| Compound | Space group | Case | lab value | Method | Remark | Highest Γ-point phonon frequency [cm⁻¹] |
|---|---|---|---|---|---|---|
| Hf1 Se2 Te2 Ti1 | P3m1, no. 156 | - | - | rVV10 | without LO-TO splitting | 264 |
| Mg1 Ti2 | Cmcm, no. 63 | lattice fixed to that of Ti₂In | - | PBEsol | without LO-TO splitting | 317 |
| Fe1 Mn3 Ni2 | P4/mmm, no. 123 | (110)-plane biaxial strain: +1.5% | - | r²SCAN | without LO-TO splitting | 300 |
| Ir1 Ni2 Ru1 Si8 | P4/mmm, no. 123 | - | - | HSE06 | without LO-TO splitting | 435 |
| Ge1 N2 O1 Si1 | P1, no. 1 | (001)-plane biaxial strain: +1.5% | - | PET-OMat-S (machine-learned potential) | without LO-TO splitting | 907 |
| zirconium disulfide (ZrS₂) | R3̄m, no. 166 | - | ZrS2 (P-3m1): highest zone-centre phonon 335 cm⁻¹ (Raman at room temperature) | LDA | without LO-TO splitting | 326 |
| Ta4FeCo | I422 | +4.5% shear strain between [110] and [001] | - | r²SCAN | without LO-TO splitting | 304 |
| P4 Ta1 V2 W1 | Fmm2, no. 42 | - | - | PBEsol | without LO-TO splitting | 429 |
| Mo8 Pd1 | I4/mmm, no. 139 | lattice fixed to that of Nb₈Pd | - | r²SCAN | without LO-TO splitting | 237 |
| C2 Cu1 Na1 | P4/mmm, no. 123 | - | - | LDA | without LO-TO splitting | 2016 |
| Ag2 Ge1 Mg1 Te4 | I4̄2m, no. 121 | lattice fixed to that of K₂MgGeTe₄ | - | r²SCAN | without LO-TO splitting | 239 |
| Bi1 K3 O9 Ta2 | P3̄m1, no. 164 | (0001)-plane biaxial strain: +1.5% | - | r²SCAN | without LO-TO splitting | 856 |
| rutile niobium dioxide | - | at 2.5 GPa | - | rev-vdW-DF2 | without LO-TO splitting | 669 |
| Cd4 Hg3 Mg1 Te8 | P3m1, no. 156 | - | - | r²SCAN | without LO-TO splitting | 259 |
| As4 Ga5 N1 | I4̄, no. 82 | - | - | PBEsol | without LO-TO splitting | 517 |
| As2 Ge1 Te4 | R3̄m, no. 166 | (0001)-plane biaxial strain: +2.4% | - | r2SCAN+rVV10 | without LO-TO splitting | 189 |